r2SCAN meta-GGA gives (Mg, Ti)-codoped w-GaN with Mg on 16.7% and Ti on 16.7% of cation sites (stress-free, Ga32Mg8Ti8N48 SQS supercell, one configuration) (remark: not checked against measurements) a lattice constant a of 3.235 Å and a lattice constant c of 5.188 Å.
r2SCAN+rVV10 predicts that polar orthorhombic Hf0.5Zr0.5O2 (space group 29) with cation-site Ga at 6.25% and compensating O vacancies on 1.56% of the O sublattice ((111) growth plane, -1% biaxial strain, disorder represented by a single quasi-random Hf15Zr15Ga2O63 supercell) (remark: not checked against measurements) has a lattice constant a of 5.221 Å, a lattice constant b of 5.017 Å and a lattice constant c of 5.039 Å.
DFT (PBEsol) predicts that layered h-GaN (constrained flat) doped with 8.33 cat.% Zn and with O on 8.33% of the anion sites (stress-free, Ga44Zn4N44O4 SQS supercell, one configuration) (remark: not checked against measurements) has a lattice constant a of 3.313 Å and a lattice constant c of 4.722 Å.
r2SCAN meta-GGA predicts that BRe3 (space group Cmcm) (remark: the lattice has imaginary phonons at 295 K in one or more functionals) has a lattice constant a of 2.8972 Å, a lattice constant b of 9.3407 Å and a lattice constant c of 7.280 Å. In the lab, it shows a = 2.89, b = 9.313, c = 7.258 Å (diffraction, on the paper's own axes).
r2SCAN meta-GGA gives Ni2Sc3Si3 (space group Cmcm) (axes labelled in order of increasing length, a to c) a lattice constant a of 3.966 Å, a lattice constant b of 9.631 Å and a lattice constant c of 13.075 Å. In the lab, Ni2Sc3Si3 (Cmcm) shows a = 3.981, b = 9.688, c = 13.111 Å (diffraction, on the paper's own axes).
DFT-LDA gives TiO2:Al (rutile, 2 Al_Ti + 1 V_O in 16 f.u.) ((101) film with 50% of its lattice mismatch to SnO2 taken up as strain, most stable arrangement identified, space group P1, axes as in ideal rutile) (remark: not checked against measurements; the rutile cell can't hold a distortion that may lower it; for one orientation of the dopants) a lattice constant a of 4.615 Å, a lattice constant b of 4.631 Å, a lattice constant c of 2.898 Å, a volume per formula unit of 30.94 Å³ and a largest deviation of a cell angle from 90° of 2.3 degrees.
DFT-LDA predicts that wurtzite AlN with Gd on 33.3% of the cation sites ((0001) film at 0% biaxial strain, one quasi-random Al32Gd16N48 cell) (remark: not checked against measurements) has a lattice constant a of 3.327 Å and a lattice constant c of 5.176 Å.
r2SCAN+rVV10 predicts that wurtzite Al0.83Sc0.17N with 4.17% Y on the cation sublattice (stress-free, Al38Sc8Y2N48 SQS supercell, one configuration) (remark: not checked against measurements) has a lattice constant a of 3.208 Å and a lattice constant c of 5.033 Å.
DFT (PBEsol) gives wurtzite-type AlN containing Si at 6.25% of cation sites and charge-balancing cation vacancies at 2.08% of cation sites ((0001) growth plane, -3% biaxial strain, disorder represented by a single quasi-random Al44Si3N48 supercell) (remark: not checked against measurements) a lattice constant a of 3.011 Å and a lattice constant c of 5.059 Å.
DFT (PBEsol) gives polar orthorhombic ZrO2 (space group 29) with cation-site La at 6.25% and compensating O vacancies on 1.56% of the O sublattice ((111) growth plane, 0% biaxial strain, disorder represented by a single quasi-random Zr30La2O63 supercell) (remark: not checked against measurements) a lattice constant a of 5.281 Å, a lattice constant b of 5.078 Å and a lattice constant c of 5.122 Å.
RPBE predicts that In2Pt (space group Fm-3m) has a lattice constant a of 6.538 Å. Measurements on it find a = 6.35 Å (C1 (fluorite or antifluorite type)).
r2SCAN+rVV10 predicts that sphalerite-structure Al0.75Sc0.25N:(Ca,Hf) with 2.08 at.% Ca and 2.08 at.% Hf relative to all cations (stress-free, Al34Sc12HfCaN48 SQS supercell, one configuration) (remark: not checked against measurements) has a lattice constant a of 4.519 Å.
r2SCAN+rVV10 predicts that sphalerite-type GaN with 2.08% Mg occupancy of the cation sites and 2.08% O occupancy of the anion sites (stress-free, Ga47MgN47O SQS supercell, one configuration) (remark: not checked against measurements) has a lattice constant a of 4.493 Å.
r2SCAN meta-GGA gives polar orthorhombic (Pca21) ZrO2 with Ti on 6.25% of the cation sites ((001) film at +2% biaxial strain, one quasi-random Zr30Ti2O64 cell) (remark: not checked against measurements) a lattice constant a of 5.394 Å, a lattice constant b of 5.154 Å and a lattice constant c of 5.037 Å.
r2SCAN+rVV10 predicts that rutile-structured TiO2 ((101) film at -2% biaxial strain, space group P21/c, the ideal rutile cell's axes) (remark: not checked against measurements) has a lattice constant a of 4.542 Å, a lattice constant b of 4.492 Å, a lattice constant c of 2.965 Å, a volume per formula unit of 30.23 Å³ and a largest deviation of a cell angle from 90° of 1.9 degrees.
DFT (PBEsol) gives a (111) SrTiO3/BaTiO3 perovskite SL (1/3 cation-layer stacking, stress-free, R3m symmetry, apc ≤ bpc ≤ cpc) (remark: not checked against measurements) a lattice constant a of 3.965 Å, a lattice constant b of 3.965 Å, a lattice constant c of 3.966 Å, a volume per formula unit of 62.36 Å³, a mean bond angle at the anions that join octahedra of 173.1 degrees and a largest deviation of a cell angle from 90° of 0.1 degrees.
DFT-LDA predicts that wurtzite Al0.67Sc0.33N with 16.7% Gd on the cation sublattice (stress-free, Al24Sc16Gd8N48 SQS supercell, one configuration) (remark: not checked against measurements) has a lattice constant a of 3.385 Å and a lattice constant c of 4.956 Å.
r2SCAN+rVV10 gives wurtzite Al0.67Sc0.33N with 8.33% Ga on the cation sublattice (stress-free, Al28Sc16Ga4N48 SQS supercell, one configuration) a lattice constant a of 3.266 Å and a lattice constant c of 5.021 Å.
DFT (PBEsol) predicts that rock-salt MgO with 1 Be for Mg in 16 formula units ((111) film at 0% biaxial strain, space group R3m, pseudocubic axes a ≤ b ≤ c) (remark: not checked against measurements) has a lattice constant a of 4.197 Å, a lattice constant b of 4.197 Å, a lattice constant c of 4.197 Å, a volume per formula unit of 18.48 Å³ and a largest deviation of a cell angle from 90° of 0.2 degrees.
r2SCAN meta-GGA predicts that layered hexagonal (held flat) AlN with In on 33.3% of the cation sites (clamped to the wurtzite phase's (0001) plane at -2% biaxial strain, one quasi-random Al32In16N48 cell) (remark: not checked against measurements) has a lattice constant a of 3.182 Å and a lattice constant c of 5.412 Å.
r2SCAN meta-GGA predicts that polar orthorhombic (Pca21) HfO2 with Sr on 6.25% of the cation sites and compensating vacancies on 3.12% of the O sites ((111) film at +2% biaxial strain, one quasi-random Hf30Sr2O62 cell) (remark: not checked against measurements; the polar phase is strongly distorted) has a lattice constant a of 5.271 Å, a lattice constant b of 5.083 Å and a lattice constant c of 5.150 Å.
r2SCAN meta-GGA gives magnesium and titanium co-doped Al0.67Sc0.33N, rocksalt phase, at 8.33% and 8.33% of the cation sites, respectively (stress-free, Al24Sc16Ti4Mg4N48 SQS supercell, one configuration) (remark: not checked against measurements) a lattice constant a of 4.256 Å.
DFT-LDA predicts that zb-Al0.75Sc0.25N:Ga with Ga on 25% of cation sites (stress-free, Al24Sc12Ga12N48 SQS supercell, one configuration) has a lattice constant a of 4.486 Å.
DFT-LDA gives perovskite-phase SrTiO3 with 1 nitrogen and 1 fluorine co-substituted for oxygen in every 8 formula units (zero-stress geometry in P1, lowest-energy atomic arrangement found, axes chosen so that apc ≤ bpc ≤ cpc) (remark: not checked against measurements; its symmetry isn't settled) a lattice constant a of 3.839 Å, a lattice constant b of 3.839 Å, a lattice constant c of 3.909 Å, a volume per formula unit of 57.60 Å³, a mean bond angle at the anions that join octahedra of 169.9 degrees and a largest deviation of a cell angle from 90° of 0.1 degrees.
DFT-LDA gives wurtzite ZnO with 33.3% Sr on the cation sublattice (stress-free, Zn32Sr16O48 SQS supercell, one configuration) (remark: not checked against measurements) a lattice constant a of 3.411 Å and a lattice constant c of 5.362 Å.
r2SCAN meta-GGA gives zinc blende Al0.75Sc0.25N with Ga on 8.33% of the cation sites (stress-free, one quasi-random Al32Sc12Ga4N48 cell) a lattice constant a of 4.506 Å.
DFT-LDA predicts that (Mg, Zr)-codoped w-GaN with Mg on 25% and Zr on 25% of cation sites (stress-free, Ga24Mg12Zr12N48 SQS supercell, one configuration) (remark: not checked against measurements) has a lattice constant a of 3.328 Å and a lattice constant c of 5.119 Å.
r2SCAN meta-GGA gives polar orthorhombic Hf0.5Zr0.5O2 (space group 29) with cation-site Sc at 6.25% and compensating O vacancies on 1.56% of the O sublattice ((001) growth plane, -2% biaxial strain, disorder represented by a single quasi-random Hf15Zr15Sc2O63 supercell) (remark: not checked against measurements) a lattice constant a of 5.152 Å, a lattice constant b of 4.950 Å and a lattice constant c of 5.154 Å.
r2SCAN meta-GGA gives AlLuSi (space group Cmcm) (cell edges ordered a < c < b) a lattice constant a of 3.944 Å, a lattice constant b of 9.993 Å and a lattice constant c of 5.584 Å. Measurements on it find a = 3.96, b = 10.049, c = 5.607 Å (295 K, powder X-ray diffraction, on the paper's own axes).
DFT-LDA gives La,Ga-codoped polar orthorhombic (Pca2_1) Hf0.5Zr0.5O2 with La on 6.25% and Ga on 6.25% of the cation sites and compensating vacancies on 3.12% of the O sites (stress-free, Hf14Zr14La2Ga2O62 SQS supercell, one configuration) (remark: not checked against measurements) a lattice constant a of 5.206 Å, a lattice constant b of 4.998 Å and a lattice constant c of 5.063 Å.
DFT-LDA gives La,Ti-codoped polar orthorhombic (Pca2_1) HfO2 with La on 12.5% and Ti on 6.25% of the cation sites and compensating vacancies on 3.12% of the O sites (stress-free, Hf26La4Ti2O62 SQS supercell, one configuration) (remark: not checked against measurements; the polar phase is strongly distorted) a lattice constant a of 5.204 Å, a lattice constant b of 5.076 Å and a lattice constant c of 5.057 Å.
DFT (PBEsol) gives WSi2 (space group I4/mmm) (C11b structure, under a constant hydrostatic pressure of 4 GPa) a lattice constant a of 3.184 Å and a lattice constant c of 7.780 Å. As measured, WSi2 (tetragonal, I4/mmm) at ambient pressure has a = 3.211 Å.